DFT results

DFT-HSE06 predicts that CeSnCl6 (P-31c) has a calculated energy gap of 1.29 eV.
DFT-r2SCAN predicts that InMgSc (Cmmm) has a calculated energy gap of 0.00 eV.
DFT-r2SCAN predicts that Sn<sub>2</sub>Pd (Fm-3m) has a calculated energy gap of 0.00 eV. Experimentally, Sn2Pd (I41/acd) has a band gap of 0 eV (a metal, no gap).
DFT-HSE06 predicts that Ga<sub>6</sub>P<sub>7</sub>H<sub>3</sub> (P1) has a calculated energy gap of 2.39 eV.
DFT-r2SCAN predicts that Na2AgCoF6 (P21/c) has a calculated energy gap of 2.17 eV.
DFT-HSE06 predicts that LiAuBr2 (R-3m) has a calculated energy gap of 3.70 eV.
DFT-HSE06 predicts that hydrogen (P6<sub>3</sub>/mmc) has a calculated energy gap of 10.22 eV. Experimentally, H2 (solid, P63/mmc) has a band gap of 15.0 eV (solid molecular hydrogen).
DFT-HSE06 gives Ni<sub>2</sub>RbS<sub>3</sub> (R-3m) a calculated energy gap of 1.44 eV.
DFT-HSE06 gives fcc lanthanum trihydride a calculated energy gap of 0.24 eV. Experimentally, LaH3 (Fm-3m) has an optical gap of 1.87 eV.
DFT-PBEsol predicts that BaBr2F8 (I422) has a calculated energy gap of 3.24 eV.
r²SCAN+U predicts that Pd<sub>2</sub>FeNaO<sub>6</sub> (C2/m) has a calculated energy gap of 0.85 eV.
DFT-HSE06 gives K<sub>2</sub>OsO<sub>6</sub>H<sub>4</sub> (I4/mmm) a calculated energy gap of 1.73 eV.
HSE06+D3 predicts that WCs<sub>2</sub>O<sub>2</sub>F<sub>4</sub> (Cm) has a calculated energy gap of 6.00 eV.
DD-r²SCANH with spin-orbit coupling predicts that Li<sub>3</sub>AsSe<sub>4</sub> (I-42m) has a calculated energy gap of 2.94 eV.
DFT-HSE06 gives BePO<sub>3</sub>F (P2<sub>1</sub>) a calculated energy gap of 8.50 eV.
DFT-r2SCAN gives mercuric selenide (I4/m) a calculated energy gap of 1.29 eV. Measurements on HgSe (F-43m) find a band gap of 0.0 eV (zero-gap material).